formula  space group  method  remark  result  experiment
Sr2PtH6  Cmce  DFT (r2SCAN)  -  average QTAIM atomic volume of Sr 18.1 Å^3; average QTAIM atomic volume of Pt 23.0 Å^3; average QTAIM atomic volume of H 8.2 Å^3  -
Hf₅ScN₆  C2/m, No. 12  DFT (r2SCAN)  -  product of resistivity and electron mean free path along the least favourable axis 10.0 ×10⁻¹⁶ Ω m²  -
MnZn₂Rb₃F₉  P-3m1, No. 164  r2SCAN+U  -  electron effective mass for density of states calculations 0.47 m_e; N_c at 300 K 8.2e+18 cm^-3; energy offset of the next same-spin conduction band 1.78 eV; effective mass of holes 2.5 m_e; valence band DOS mass 4.1 m_e; N_v at 300 K 2.1e+20 cm^-3  -
cubic Laves phase Fe₂Np  -  DFT (r2SCAN)  -  Fermi-level density of states g(E_F) in the presence of SOC 1.17 per eV per atom  -
IrNiLa₂Ge₄  Amm2, No. 38  DFT (r2SCAN)  -  product of resistivity and electron mean free path along the least favourable axis 40.4 ×10⁻¹⁶ Ω m²  -
LuB₁₂  Fm-3m, No. 225  DFT (r2SCAN)  metallic, and in good metals electrons carry most of the heat  B/G 1.07; speed of longitudinal sound waves 10.1 km/s; speed of sound (transverse waves) 6.53 km/s; Debye sound velocity v_D 7.17 km/s; T_D 1071 K; lower limit of lattice thermal conductivity 3.2 W/m-K  Debye temperature = 856 K
AgRb₂Cl₇  C2/m, No. 12  r2SCAN+rVV10 shifted to the HSE06 gap  -  refractive index (589 nm, nearly ⊥ ab plane) 2.10; refractive index at 589 nm in a direction 6° from the a axis 2.36; n (E ∥ b, λ = 589 nm) 2.87  -
NbTl₂FrS₄  I-42m, No. 121  r2SCAN+rVV10 shifted to the HSE06 gap  -  ordinary index n_o at 589 nm (E ⊥ c) 2.66; index of refraction along c at a wavelength of 589 nm 2.38  -
Pu2Br4Cl  R-3m  r2SCAN+rVV10  -  total magnetic moment per atom 1.6 μ_B/atom  -
ZrRb₂Br₂Cl₄  I4/mmm, No. 139  hybrid DFT (HSE06)  -  calculated energy gap 4.2 eV  ZrRb2Br2Cl4 (alloy, Fm-3m): optical gap = 3.78 eV (optical band gap)
Al₂AgMg  Cmcm, No. 63  DFT (r2SCAN)  -  formation energy -0.1 eV/atom  -
In₂Ni₄LaCa₂  C2/m, No. 12  DFT (r2SCAN)  -  average QTAIM atomic volume of Ca 14.3 Å^3; average QTAIM atomic volume of La 24.2 Å^3; average QTAIM atomic volume of Ni 20.0 Å^3; average QTAIM atomic volume of In 25.7 Å^3  -